Computed values

According to PET-OMat-S (machine-learned potential), tetragonal ZrIr2Co (space group P4/mmm) has a volume of 14.9 Å³ per atom.

At the HSE06 level, trigonal AgAlS2 (space group P3m1) shows a calculated smallest direct gap of 2.936 eV, a shear modulus (Hill average) of 34.28 GPa, a Young's modulus (Hill average) of 90.26 GPa, an elastic constant C11 of 132.4 GPa, an elastic constant C12 of 52.65 GPa and an elastic constant C13 of 47.64 GPa. When AgAlS2 (I-42d) is measured, the band gap is 3.13 eV (single crystal, room-temperature gap).

According to DD-PBE0, cubic perovskite KTaO3 (+2% biaxial strain parallel to (110)) has a calculated smallest direct gap of 4.077 eV. As measured, unstrained KTaO3 (Pm-3m) has a smallest direct gap of 4.35 eV (single crystal, spectroscopic ellipsometry).

According to OFR2, tetragonal LaOs2Cd2C (space group P4/mmm) has a density of states within about 0.2 eV of the Fermi level of 0.636 states/eV per atom.

According to r²SCAN, hexagonal ZrCoSn (space group P-62m) has a formation energy of -0.43 eV per atom.

At the GGA-PBEsol level, monoclinic BaPdGa (space group P21/c) shows an elastic Debye temperature of 155.4 K.

According to LDA, tetragonal RbMnS2 (space group I-4m2) (cell parameters taken from RbMnSe2) has an orbital moment of the most magnetic element of 0.009 μB.

At the LDA level, Co4PdCu (space group P-6) shows a bulk modulus of 243 GPa.

According to HSE06, monoclinic Ta2RhTe6 (space group C2/m) has a density of states within about 0.2 eV of the Fermi level of 0.417 states/eV per atom.

According to GGA-PBEsol, monoclinic Li2MnZrSe4 (space group P2/m) (spin polarization neglected) has a density of states within about 0.4 eV of the Fermi level of 0.729 states/eV per atom and an energy relative to the ferromagnetic start of 961.9 meV per Mn atom.

At the TASK level, cubic MgSnF6 (space group Fm-3m) shows a calculated smallest direct gap of 7.737 eV.

According to M05, trigonal ScPbIO6 (space group P312) has an onset of strong absorption (10 per μm) of 4.957 eV, a reflectance at 589 nm of 10.18 %, a refractive index at 589 nm of 1.937, an extinction coefficient at 589 nm of 0.000, a refractive index at 193 nm of 2.389 and an extinction coefficient at 193 nm of 0.492.